When AgBaTeF (P4/nmm) is calculated with r²SCAN, the net moment is 0.00 μB per atom. When Fe2O3 (C2/m) is calculated with r2SCANh, the volume is 10.9 Å³ per atom. Experimentally, Fe2O3 (R-3c) has a volume of 10.09 Å³/atom (diffraction). We ran r²SCAN on tetragonal Cs4Sn5 (No. 107) and found that its energy of formation is -0.26 eV per atom. When orthorhombic MnCrCl4 (No. 43) is calculated with r²SCAN, the density is 3.07 g/cm³, the energy above competing phases is 19 meV/atom and the cohesive energy is 3.48 eV/atom. We ran PBE on orthorhombic NiBe2B (No. 62) and found that its energy of formation is -0.24 eV per atom. When rhombohedral CrMoO3 (No. 161) is calculated with r2SCAN+U, the volume is 10.8 Å³ per atom. When cubic Mg3Au (No. 223) is calculated with r²SCAN, the density is 5.86 g/cm³, the cohesive energy is 2.44 eV/atom and the states at Fermi level is 0.44 per eV per atom. When ZrCuSiAs-type LaZnAsO (P4/nmm) is calculated with HSE06, the calculated least direct gap is 1.29 eV. Experimentally, it has a band gap of 1.5 eV (tetragonal ZrCuSiAs-type, quoted from earlier work).